DFT results

Calculations on B2 MgLu with CHGNet 0.3.0 (machine-learned potential) yield an average volume per atom of 26.0 A^3/atom. Experimentally, it has a volume of 25.89 Å³/atom (diffraction).

With r2SCAN+rVV10, we obtain for MoSeTe (P6_3mc) an average volume per atom of 23.0 A^3/atom.

Calculations on HfPtS4 (hafnium platinum sulfide) (P2/m) with MACE-MPA-0+D3(BJ) (machine-learned potential) yield an average volume per atom of 19.9 A^3/atom.

With DFT (PBE), we obtain for Co3NiSi8 (cobalt nickel silicide) (Pm-3m) (-3% biaxial strain in the (110) plane) an average volume per atom of 12.4 A^3/atom.

Calculations on Sc6CdB2Sb (P4/mmm) with PET-OMAD-S (machine-learned potential) yield an average volume per atom of 19.6 A^3/atom.

With DFT (PBEsol), we obtain for In4Al2P3Sb3 (P3m1) (+2.25% uniaxial strain along [0001]) an average volume per atom of 28.5 A^3/atom.

Calculations on 4H-elemental silicon (P6_3/mmc) with AM05 yield an average volume per atom of 20.1 A^3/atom. Experiment gives Si (Fd-3m) a volume of 20.02 Å³/atom (298 K, diffraction).

Calculations on Ni6GaSi (nickel gallium silicide) (P4/mmm) (+2% uniaxial strain along [110]) with DFT-LDA yield an average volume per atom of 10.4 A^3/atom.

Calculations on ordered Si0.5Ge0.5 (P3m1) (-3% biaxial strain in the (11-20) plane) with MACE-MPA-0 (machine-learned potential) yield an average volume per atom of 20.9 A^3/atom.

Calculations on fluorite-type CoSi2 (Fm-3m) (-0.5% uniaxial strain along [111]) with PET-OMAD-S (machine-learned potential) yield an average volume per atom of 12.5 A^3/atom. As measured, unstrained CoSi2 (Fm-3m) has a volume of 12.87 Å³/atom (diffraction).

Calculations on PtPdZn2 intermetallic (Pmmm) (-2% biaxial strain in the (001) plane) with WC yield an average volume per atom of 13.6 A^3/atom.

With DFT (PBE), we obtain for RuPtRh2Al8 intermetallic (C2/m) an average volume per atom of 17.2 A^3/atom.

With PET-OMat-S+D3(BJ) (machine-learned potential), we obtain for CdAlInTe4 (cadmium aluminum indium telluride) (I-4) an average volume per atom of 33.0 A^3/atom.

Calculations on Co3PdFe2 intermetallic (P3m1) with MACE-MPA-0 (machine-learned potential) yield an average volume per atom of 12.3 A^3/atom.

Calculations on LuGaAl2O6 (R3) with DFT (PBEsol) yield an average volume per atom of 10.0 A^3/atom.

Calculations on RuRh intermetallic (R-3m) with DFT-LDA yield an average volume per atom of 13.2 A^3/atom.

With rigid-ion Morse (force field), we obtain for Mg4Zn3O7 (magnesium zinc oxide) (Cm) (+1.5% uniaxial strain along [001]) an average volume per atom of 9.4 A^3/atom.

With DFT (PBEsol), we obtain for MgCdS2 (R3m) an average volume per atom of 23.6 A^3/atom.

Calculations on TaTe4 (P4/mcc) with DFT (PBEsol) yield an average volume per atom of 28.8 A^3/atom. In the lab, TaTe4 (P4cc) shows a volume of 28.89 Å³/atom (diffraction).

With BLYP, we obtain for Zr2As3PS12 (Pm) an average volume per atom of 31.2 A^3/atom.

Calculations on Cr3Ga9C5 (Amm2) with DFT (PBE) yield an average volume per atom of 13.8 A^3/atom.

With r2SCAN meta-GGA, we obtain for TaIr2WO8 (tantalum iridium tungsten oxide) (Cmm2) an average volume per atom of 11.3 A^3/atom.

Calculations on SrMn2As2 (strontium manganese arsenide) (P-3m1) (-1.6% biaxial strain in the (0001) plane) with DFT (PBE) yield an average volume per atom of 22.0 A^3/atom.

Calculations on rhombohedral aluminium carbide (R-3m) (+2% uniaxial strain along [0001]) with MACE-MPA-0 (machine-learned potential) yield an average volume per atom of 11.8 A^3/atom. In experiments on unstrained Al4C3 (R-3m), the volume is 11.42 Å³/atom (diffraction).

Calculations on ordered Ge0.25Si0.75O2 (C2) with DFT (PBE) yield an average volume per atom of 15.3 A^3/atom.

With rSCAN, we obtain for scandium orthoaluminate (R3c) an average volume per atom of 9.7 A^3/atom. Experiment gives ScAlO3 (Pnma) a volume of 9.30 Å³/atom (diffraction).

Calculations on PbSrHf2O6 (lead strontium hafnium oxide) (Amm2) with MACE-MPA-0 (machine-learned potential) yield an average volume per atom of 14.4 A^3/atom.

With MACE-MPA-0+D3(BJ) (machine-learned potential), we obtain for SrTiGeO5 (P2_1/c) (-1.2% biaxial strain in the (001) plane) an average volume per atom of 12.7 A^3/atom. When unstrained SrTiGeO5 (P21/c) is measured, the volume is 12.75 Å³/atom (diffraction).

Calculations on ordered AuInSe0.5S1.5 (C2) with r2SCAN meta-GGA yield an average volume per atom of 25.5 A^3/atom.

Calculations on CdHgTe2 (P-4m2) (+1% biaxial strain in the (100) plane) with SevenNet-0+D3(BJ) (machine-learned potential) yield an average volume per atom of 35.3 A^3/atom.

With SevenNet-0 (machine-learned potential), we obtain for MgCu2 intermetallic (Fd-3m) an average volume per atom of 14.4 A^3/atom. Measurements on it find a volume of 14.42 Å³/atom (diffraction).

Calculations on Ti2TaCo3 (Cm) with EAM (force field) yield an average volume per atom of 14.1 A^3/atom.